Computed values

r²SCAN+SOC predicts that a (10-10)-oriented surface of TiNbGe (P-62m, No. 189) (5.9 Å thick film) has a DOS within ~0.2 eV of EF of 1.163 states/eV per atom.

r²SCAN+D3(BJ) gives a (110)-oriented surface of Ag7Al3 (Pmm2, No. 25) (7.1 Å thick film) an electron work function of 4.48 eV.

DFT-PBEsol gives a neutral Sr vacancy in SrRhGeSi2 (I4mm) (25-atom cell, from the pure elements) a ΔEf of 3.81 eV.

r²SCAN+D3(BJ) predicts that ScGeTaO6 (P4_2nm, No. 102) has an effective mass of electrons of 1.11 m₀.

DFT-PBEsol gives Ti6TaCo5 (Immm, No. 71) an incompressibility of 177 GPa.

PET-MAD-S 1.6 (machine-learned potential) gives a (11-20)-oriented surface of Ir3Pt (R-3m, No. 166) (5.5 Å thick film) a surface energy of 2.77 J m⁻².

DFT-PBEsol gives neutral Ni on the Cu site in Co3Ni3Cu (P6_3/m, No. 176) (supercell size: 28 atoms) a DOS within ~0.4 eV of EF of 1.139 states/eV per atom, an electron spin polarization in an energy window around EF of -68.28 %, a total spin moment ms of the cell of 28.3 μB and a maximum local spin moment of 1.708 μB.

DFT-PBEsol predicts that substitutional Bi on the Ge site (site 2 of 3) in IrGe4 (P3_121, No. 152) (site fraction 1/24) has a ΔE_sub of 0.74 eV.

rev-vdW-DF2 predicts that SrNi11AuB6 (Cm, No. 8) has a DOS within ~0.4 eV of EF of 0.493 states/eV per atom.

DFT-PBEsol gives Sc4Ti2Zn7 (R3m, No. 160) a V/N of 16.7 Å^3/atom.

hybrid DFT (HSE06) gives a (010)-oriented surface of Cd2P3I (C2/c, No. 15) (13.9 Å thick film) a calculated lowest direct bandgap of 0.887 eV. As measured, bulk Cd2P3I (Cc) has a band gap of 1.83 eV.

hybrid DFT (HSE06) gives a (101)-oriented surface of MgZr2Ir3 (P4/mmm, No. 123) (12.4 Å thick film) a calculated Eg of 0.00 eV.